Simulation summary

formula & space group & case & theory & remark & result & experimental value \\
\hline
half-Heusler HfPtGe & F$\bar{4}$3m, #216 & +2% biaxial strain in the (110) plane & GW (G0W0 from PBE) & - & computed bandgap 1.18 eV & - \\
Sr$_2$PI & R$\bar{3}$m, #166 & - & PET-OMAD-S (machine-learned potential) & - & bulk modulus K 29 GPa & - \\
PbTiO$_3$ (lead titanate) & P4mm, #99 & - & GGA-PBEsol & - & bulk modulus K 85 GPa & bulk modulus = 81.56 GPa \\
zinc-blende Si$_{0.5}$Ge$_{0.5}$ & - & at 0.5 GPa & Tersoff (force field) & - & volume 21.2 Å³/atom & - \\
fluorite cadmium fluoride & - & at 2.5 GPa & PET-OMAD-S (machine-learned potential) & without LO-TO splitting & highest-frequency Γ mode without LO–TO splitting 313 cm-1 & CdF2 (Fm-3m) at ambient pressure: highest zone-centre phonon = 315 cm⁻¹ (300 K, Raman scattering) \\
B2 nickel monoaluminide & Pm$\bar{3}$m, #221 & at 7.5 GPa & GGA-PBE & - & elastic stiffness c44 135.1 GPa; VRH Poisson's ratio 0.311; polycrystalline longitudinal sound velocity 7.003 km/s; polycrystalline transverse sound velocity 3.669 km/s; elastic Debye temperature θ$_D$ 539.7 K & NiAl (B2, Pm-3m) at ambient pressure: C44 = 112.1 GPa; NiAl (CsCl type (B2), Pm-3m) at ambient pressure: Poisson's ratio = 0.31 \\
D022 TiAl3 & I4/mmm & -0.75% biaxial strain in the (001) plane & GGA-PBEsol & - & volume 15.4 Å³/atom & - \\
rock-salt barium selenide & - & -0.75% biaxial strain in the (001) plane & GW (G0W0 from LDA) & - & computed bandgap 2.82 eV & unstrained BaSe (Fm-3m): band gap = 3.7 eV \\